Computed values

| Compound | Space group | Case | experiment | Functional | Remark | Result |
|---|---|---|---|---|---|---|
| MgTi2Ir2 | - | (101) surface slab, approximately 11 Å thick, indexed in the unit cell of the ordered structure | - | HSE03 | - | DOS within ~0.2 eV of E_F 0.561 states/eV per atom |
| V3Si2 | P4/mbm | - | - | PET-MAD-S 1.6 (machine-learned potential) | - | Hill-averaged shear modulus G_H 117.6 GPa; Young's modulus E in the Hill approximation 288.8 GPa; C11 329.3 GPa; C12 136.4 GPa; C13 96.57 GPa; C33 285.3 GPa |
| TaTe2 | R3m | ultrathin sheet, 3-layer | bulk TaTe2 (C2/m): band gap 0 eV (metallic, no gap) | DFT-LDA | - | calculated energy gap 0.0 eV |
| K3H2F | Immm | (100) surface, 3.9 Å film | - | r2SCAN meta-GGA | - | surface formation energy 0.3 J/m^2 |
| ScIrCoIn | F-43m | - | - | DFT (PBEsol) | - | incompressibility 172 GPa |
| TaNb2C3 | C2/m | - | - | r2SCAN+SOC | - | DOS within ~0.4 eV of E_F 0.329 states/eV per atom |
| ZrTiTa2Si8 | C2 | Nb substituting for Ta, 1 out of 6 | - | r2SCAN meta-GGA | - | substitution energy E_sub -0.4 eV |
| KInP | P-1 | - | - | DFT (PBEsol) | doubtful: it relaxed to a cell whose proportions differ from the given one's by over 8% | electron effective mass m* 0.22 m_0 |
| Zr2Si | I4/mcm | Co substituting for Zr, 1 in 16 | - | MACE-MPA-0 (machine-learned potential) | - | substitution energy E_sub 2.1 eV |
| NbTi5Si6 | Immm | neutral interstitial C, 24-atom cell, chemical potentials of the pure elements | - | SOGGA | doubtful: it includes the strain energy of another functional's geometry | defect formation energy 1.7 eV |
| ZrTiV4N2 | Imma | - | - | PET-OMat-S (machine-learned potential) | - | Hill-averaged shear modulus G_H 74.79 GPa; Young's modulus E in the Hill approximation 198.6 GPa; ω_max(Γ) of the simulation cell 585.8 cm-1; excess enthalpy over a mechanical mixture of P4/nmm TiV2N and P4/nmm ZrV2N 26.16 meV/atom; Poisson's ratio (Hill) 0.328; v_L (polycrystal) 6.896 km s⁻¹ |
| Ba3Au4 | Immm | - | - | r2SCAN meta-GGA | - | DOS within ~0.2 eV of E_F 0.593 states/eV per atom |